| compound | symmetry | system | expt. | theory | EA [eV] |
|---|---|---|---|---|---|
| tungsten diselenide | - | neutral point defect Se_W in a sheet, periodic cell with 36 atoms | - | GGA-PBEsol | 4.53 |
| HfSnO4 | Cmmm | (010) surface, 13.6 Å film | - | GGA-PBEsol | 5.58 |
| gamma-InSe | R3m | sheet, 3 layers | InSe (layered, R3m): electron affinity 4.45 eV (few layers) | optB88-vdW | 4.95 |
| geikielite (magnesium titanate) | R3̄, no. 148 | (0001) slab, d_slab = 18.5 Å | - | DFT-LDA | 2.48 |
| GeSiO4 | Cmmm | (010) surface, 12.4 Å film | - | GGA-PBEsol | 5.91 |
| Pb₄SnTe₅ | R3̄m, no. 166 | (112̄0) slab, d_slab = 9.1 Å | - | HSE06 hybrid DFT | 3.71 |
| mercury telluride | - | film with its surfaces parallel to the (110) planes, thickness ≈ 12 Å, S substituted for the outermost Te | - | GGA-PBEsol | 5.14 |
| ordered Ga₀.₂Al₀.₈Sb | Imm2, no. 44 | (010) slab, d_slab = 10.9 Å | - | r2SCAN meta-GGA | 4.17 |
| In2GaAs3 | P3m1 | (11-20) surface, 4.3 Å film | - | DFT-LDA | 3.86 |
| wurtzite cadmium sulfide | P6₃mc, no. 186 | (101̄0) slab, d_slab = 10.7 Å | CdS (P63mc): electron affinity 4.5 eV | PBE+D3(BJ) | 4.39 |
| SnCdSeTe | R3m, no. 160 | (112̄0) slab, d_slab = 4.3 Å | - | GGA-PBE | 3.37 |
| CaMg₂I₆ | - | 2D form | - | GGA-PBE | 2.54 |
| ordered Zr₀.₅Ti₀.₅O₂ | P2/c, no. 13 | (001) slab, d_slab = 12.7 Å | - | HSE06 hybrid DFT | 3.22 |
| TiSi₃C₄ | P3m1, no. 156 | (112̄0) slab, d_slab = 6.3 Å | - | GGA-PBE | 3.91 |
| wurtzite aluminum phosphide | P6₃mc, no. 186 | (112̄0) slab, d_slab = 3.9 Å | - | PBEsol+D3(BJ) | 3.83 |
| sodium yttrium sulfide | R3̄m, no. 166 | (112̄0) slab, d_slab = 3.9 Å | - | GGA-PBEsol | 2.52 |